Computed values

Task: estimate the hybrid DFT (HSE06) result for CuInSe2 (100) in Pmn2_1 (6.2 Å film).
Answer: ionization potential 5.66 eV
Experiment gives CuInSe2 (I-42d) an ionisation energy of 5.65 eV (single crystal, (011) face, photoelectron spectroscopy).

Q: What does DFT-PBEsol give for cubic Na3PS4 (001) (6.9 Å film)?
A: The ionization potential is 5.95 eV.

Q: What does RPBE+D3 give for a sheet of 4H-SnSe2 (2 layers)?
A: The ionization potential is 5.93 eV.

Task: estimate the WC result for SnS (010) in Pnma (4.0 Å film).
Answer: ionization potential 5.06 eV
As measured, SnS (Pnma) has an ionisation energy of 4.71 eV (single crystal, 300 K, XPS).

Task: estimate the LAK result for ordered Hf0.5Ti0.5O2 (010) in Pc (15.8 Å film).
Answer: ionization potential 8.36 eV

Q: What does DFT (LDA) give for B3 AlP (110) (9.7 Å film)?
A: The ionization potential is 5.77 eV.

Q: What does HSE06@PBE give for ordered Al0.5Ga0.5N (100) in Pca2_1 (5.5 Å film)?
A: The ionization potential is 6.49 eV.

Q: What does DFT-PBEsol give for the (11-20) surface of LaY3O6 in P3m1 (3.7 Å film)?
A: The ionization potential is 4.52 eV.

Q: What does DFT-PBEsol give for α-quartz SiO2 (0001) (10.9 Å film)?
A: The ionization potential is 8.37 eV.
Experiment gives SiO2 (amorphous) an ionisation energy of 9.4 eV.

Q: What does DFT (r2SCAN) give for β-Si3N4 (0001) (5.9 Å film)?
A: The ionization potential is 6.36 eV.

Task: estimate the MS2 result for BAlAsBi (11-20) in R3m (5.9 Å film).
Answer: ionization potential 4.53 eV

Task: estimate the DFT-PBEsol result for ordered Mg0.5Cd0.5Se (11-20) in R3m (8.6 Å film).
Answer: ionization potential 6.01 eV

Task: estimate the r²SCAN+rVV10 result for a sheet of Sb2Se3 in Pnma (3 layers).
Answer: ionization potential 5.16 eV
Measurements on Sb2Se3 (orthorhombic, Pbnm setting, Pnma) find an ionisation energy of 5.13 eV ((100) face, XPS valence band edge and secondary electron cut-off).

Q: What does DFT (LDA) give for a sheet of CuCl in P4_2/ncm (4 layers)?
A: The ionization potential is 6.09 eV.

Q: What does HSE06@PBE give for a sheet of chloromagnesite (MgCl2) (2 layers)?
A: The ionization potential is 9.18 eV.

Task: estimate the DFT-PBEsol result for the (001) surface of galena (PbS) in Fm-3m (9.0 Å film).
Answer: ionization potential 4.48 eV
When PbS (Fm-3m) is measured, the ionisation energy is 5 eV (photoemission threshold).

Q: What does rev-vdW-DF2 give for a sheet of SnPtSe4 in P2/m (2 layers)?
A: The ionization potential is 5.48 eV.

Q: What does DFT-PBE give for a sheet of ordered PtSe0.25S1.75 in P3m1 (2 layers) (remark: doubtful)?
A: The ionization potential is 5.80 eV.

Q: What does DFT-PBE give for the (100) surface of Sr2TiSnO6 in I4/m (8.5 Å film)?
A: The ionization potential is 6.10 eV.

Q: What does DFT-PBE give for the (100) surface of Na5Cl3I2 in C2/m (6.1 Å film)?
A: The ionization potential is 5.73 eV.

Q: What does PBE+D3(BJ) give for a sheet of ZrSnS4 in P2/m (2 layers)?
A: The ionization potential is 6.54 eV.

Task: estimate the PBE0@PBE result for CsKSnCl6 (110) in F-43m (7.4 Å film).
Answer: ionization potential 8.60 eV

Task: estimate the DFT (r2SCAN) result for HfSiO4 (100) in P-42_1m (9.0 Å film).
Answer: ionization potential 7.73 eV

Task: estimate the PBE+D3(BJ) result for a sheet of CrI3 in P3_112 (2 layers).
Answer: ionization potential 5.64 eV

Task: estimate the DFT-PBE result for a sheet of SnPtS4 in C2/m (1 layer).
Answer: ionization potential 6.25 eV

Q: What does DFT (LDA) give for monoclinic ZrO2 (010) (5.2 Å film)?
A: The ionization potential is 4.24 eV.

Q: What does DFT-PBEsol give for KAlF4 (100) in I-4m2 (14.6 Å film)?
A: The ionization potential is 8.89 eV.

Q: What does HSE06@PBE give for alpha-LiFeO2-type LiInO2 (110) (9.2 Å film)?
A: The ionization potential is 6.61 eV.

Q: What does DFT (r2SCAN) give for a sheet of GeTe?
A: The ionization potential is 4.29 eV.

Q: What does PBEsol+D3(BJ) give for Ga3As2Bi (100) in I-4m2 (8.5 Å film)?
A: The ionization potential is 4.24 eV.

Q: What does SCAN give for rocksalt PbSe (110) in Fm-3m (19.8 Å film)?
A: The ionization potential is 4.68 eV.

Q: What does HSE06@PBE give for CdZn4SSe4 (100) in Imm2 (6.1 Å film)?
A: The ionization potential is 6.46 eV.